formula	symmetry	system	method	remark	result	expt.
MoYN3(010)	P21/m	5.4 Å slab	PET-OMat-S (machine-learned potential)	-	surface energy 1.19 J/m²	-
Zr2FePt9	P4/mmm	-	PBEsol	not the ground state	density of states within about 0.4 eV of the Fermi level 0.627 states/eV per atom; spin polarisation near the Fermi level -29.81 %; largest spin moment on one atom 3.467 μB	-
Au2Ba8P	C2/m	-	PBEsol	-	density of states within about 0.4 eV of the Fermi level 1.199 states/eV per atom; shear modulus (Hill average) 6.26 GPa; Young's modulus (Hill average) 16.54 GPa; Poisson's ratio (Hill average) 0.321; longitudinal speed of sound in a polycrystal 2.193 km/s; transverse speed of sound in a polycrystal 1.127 km/s	-
SnGe3Se3Te(010)	Cm	4.1 Å slab	r2SCAN	-	mean distance to the nearest neighbour 2.582 Å; distance between the film's outermost nuclei 2.118 Å; shortest distance between two atoms 2.517 Å	-
In6P5As	Pmm2	neutral vacant P site (site 1 of 3), 24 atoms/cell	DD-RSH-CAM	-	computed widest gap near the Fermi level 0.400 eV; computed gap between filled and empty levels 0.000 eV	-
AlCuIrRu(110)	P4mm	6.1 Å slab	PBEsol	-	work function 4.94 eV	-
SnNiSb	R-3m	Bi at the Sb position, on 1 of 8 sublattice sites	LDA	-	density of states within about 0.4 eV of the Fermi level 0.511 states/eV per atom	-
SrLiBO3	P21/c	-	PBE0	-	computed widest gap near the Fermi level 6.969 eV; computed gap between filled and empty levels 6.969 eV	SrLiBO3 (P21/c): optical gap = 5.81 eV (powder, sol-gel phosphor host, Gd-doped samples studied, diffuse reflectance)
CdGeP2 chalcopyrite	-	Ti at the Cd position, on 1 of 8 sublattice sites	PBEsol+DMFT	-	largest lasting moment of a d shell in the paramagnet 1.791 μB; largest instantaneous moment of a d shell 2.119 μB	-
HfSnGe2O7	C2	neutral interstitial F, 33 atoms/cell	PBEsol	-	net spin moment of the cell 1 μB; largest spin moment on one atom 0.211 μB	-
Ir2K3O6	R-3	-	r2SCAN	-	lattice constant a 10.81 Å; lattice constant c 10.59 Å	a = 10.791, c = 10.505 Å (100 K, diffraction)
TaRh2Ga	P4/mmm	-	r2SCAN	-	volume 14.5 Å³ per atom	-
TaHf2Se4Te2	C2/m	sheet, 2L	r2SCAN	-	density of states within about 0.2 eV of the Fermi level 0.347 states/eV per atom	-
ScAlV2O8	I-4m2	-	HSE06	doubtful: two programs disagree under PBEsol	energy of mixing from ScVO4 and AlVO4 in the I41/amd structure 77.62 meV/atom	-
NaCl-type InP	-	Ti at the In position, on 1 of 16 sublattice sites	PET-MAD-S 1.6 (machine-learned potential)	-	substitution energy -1.67 eV	-
BiLuO3	Cc	Ge at the Bi position (3-fold site), on 1 of 8 sublattice sites	PBEsol	-	substitution energy 0.53 eV	-